First-principles data

SnPtS₄ (C2/m, No. 12)
functional: PBE+D3(BJ)
volume: 20.5 Å³/atom

WMoO₆ (Pmm2, No. 25), -3% biaxial strain in the (001) plane
functional: SevenNet-0 (machine-learned potential)
volume: 14.3 Å³/atom

TiSnSe₄ (Imma, No. 74), -0.75% biaxial strain in the (001) plane
functional: DFT (PBEsol)
volume: 23.9 Å³/atom

AgInIr4O8 (F-43m)
functional: DFT (PBE)
volume: 13.1 Å³/atom

ZrTi₄N₅ (Immm, No. 71)
functional: DFT (PBE)
volume: 10.2 Å³/atom

Ag₂PbO₂ (C2/c, No. 15)
functional: SCAN
volume: 17.4 Å³/atom
experiment: volume = 17.30 Å³/atom (diffraction)

CdHg3STe3 (Pmm2), +2.25% uniaxial strain along [100]
functional: DFT-LDA
volume: 31.5 Å³/atom

Hf₃Ti₂N₅ (R-3m, No. 166)
functional: MACE-MPA-0 (machine-learned potential)
volume: 10.9 Å³/atom

Sr2BN2Br (R-3m), -1% biaxial strain in the (0001) plane
functional: revPBE+D3(BJ)
volume: 21.2 Å³/atom

PtNiSi (Pm, No. 6)
functional: DFT (PBEsol)
volume: 12.7 Å³/atom

Si (C2/m, No. 12), +1.6% biaxial strain in the (001) plane
functional: DFT (PBE)
volume: 21.7 Å³/atom
experiment: unstrained Si (Fd-3m): volume = 20.02 Å³/atom (298 K, diffraction)

L12 AgPt₃ (Pm-3m, No. 221)
functional: AM05
volume: 15.2 Å³/atom
experiment: volume = 14.83 Å³/atom (diffraction)

Hg₅SSe₂Te₂ (R3m, No. 160)
functional: r2SCAN+D3(BJ)
volume: 30.6 Å³/atom

CoSBr (Pmmn)
functional: rVV10
volume: 20.1 Å³/atom

Zr3VTi4Si8 (Pmm2)
functional: DFT (PBE)
volume: 16.0 Å³/atom

PtNiAlAs (Pmn2₁, No. 31)
functional: DFT (PBE)
volume: 15.2 Å³/atom